PBEsol run on Fe₂O₃ (space group R-3c), (0001) in-plane biaxial strain of +2% finished: magnetic moment = 0.40 μB/atom; vs experimental value: unstrained Fe2O3 (γ (cubic, spinel type), Fd-3m): saturation moment per atom 0.478 μB (at saturation)
PBE run on VNbO4 (space group Cmmm) finished: magnetic moment = 0.31 μB/atom
r2SCAN run on MoTiTe4 (space group P4/mmm) finished: magnetic moment = 0.51 μB/atom
PBE run on Bi2FeAlO6 (space group R-3) finished: magnetic moment = 0.50 μB/atom
LDA run on NdIr₃B₂ (space group P6/mmm), +2.4% uniaxial deformation along [11-20] finished: magnetic moment = 0.55 μB/atom
vdW-DF run on Pb₂FeTaO₆ (space group Fm-3m), moments aligned ferromagnetically finished: magnetic moment = 0.50 μB/atom
PBEsol run on Ti₂CrCN₂ (space group P-3m1) finished: magnetic moment = 0.37 μB/atom
r2SCAN run on CaCu3Mn4O12 (space group Im-3) finished: magnetic moment = 0.75 μB/atom
PBEsol+U run on NdS (space group Fm-3m), -2.4% uniaxial strain along [001] finished: magnetic moment = 1.61 μB/atom
r2SCAN run on TiFeO₃ (space group R3c), P = 5 GPa finished: magnetic moment = 0.80 μB/atom
r2SCAN run on CrSi (space group P6₃/mmc), AFM, alternating (11-20) planes finished: magnetic moment = 0.00 μB/atom
LDA run on CuMnO₂ (space group P-1), P = 10 GPa finished: magnetic moment = 0.00 μB/atom
PBE run on SrCaPbFeO₆ (space group F-43m) finished: magnetic moment = 0.35 μB/atom
rev-vdW-DF2 run on MoVSeTe₃ (space group P3m1) finished: magnetic moment = 0.14 μB/atom
PBE run on FeCo₂Ni (space group Cmmm) finished: magnetic moment = 1.62 μB/atom
PBE run on ScCoAl (space group Amm2) finished: magnetic moment = 0.05 μB/atom
LDA run on FeCoNi (space group Imm2), (001) in-plane biaxial strain of +2% finished: magnetic moment = 1.61 μB/atom; vs experimental value: unstrained Fe0.3333Co0.3333Ni0.3333 (alloy, Fm-3m): saturation moment per atom 1.7 μB (5 K, SQUID magnetometry)
PBE0 run on NiAs-type MnSe, (0001) in-plane biaxial strain of -2% finished: magnetic moment = 0.00 μB/atom
LDA (VWN) run on CrAlO₂Cl₂ (space group Pmm2) finished: magnetic moment = 0.50 μB/atom
PBE run on SbVSe₄, 2D sheet finished: magnetic moment = 0.12 μB/atom
PBE run on FeIr₂Sn₃ (space group Cmmm) finished: magnetic moment = 0.39 μB/atom
PBE run on MnVO4 (space group Cmmm) finished: magnetic moment = 0.59 μB/atom
PBE run on Mn₂Co₃Pd₃ (space group P-4m2), in the Mn₂Co₃Ni₃ lattice finished: magnetic moment = 1.12 μB/atom
PW91 run on ZrTa₂VN₄ (space group Cmmm), P = 3 GPa finished: magnetic moment = 0.13 μB/atom
PBE run on VO₂ (space group P4₂/mnm), in the SnO₂ lattice finished: magnetic moment = 0.33 μB/atom
LDA run on face-centered cubic Co finished: magnetic moment = 1.60 μB/atom; vs experimental value: saturation moment per atom 1.7 μB (fcc, bulk phase value)
PBE run on Pd₃Ni₃Mn₂N₂ (space group P4mm) finished: magnetic moment = 1.01 μB/atom
PBE run on W₃MnNi₂C (space group Fd-3m) finished: magnetic moment = 0.28 μB/atom
PBE run on TiCoAl₂ (space group Fm-3m) finished: magnetic moment = 0.36 μB/atom
PBE+D3(BJ) run on Mo₃ReS₅Se₃ (space group P3m1), ε_biax = +1.6% in the (0001) plane, all other strains zero finished: magnetic moment = 0.04 μB/atom
optB88-vdW run on MnB₂ (space group P6/mmm) (remark: not the ground state) finished: magnetic moment = 0.60 μB/atom; vs experimental value: saturation moment per atom 0.19 μB (per Mn atom, corrected for Mn3B4 impurity)
PBEsol run on CoNiCuAl (space group F-43m) (remark: not the ground state) finished: magnetic moment = 0.25 μB/atom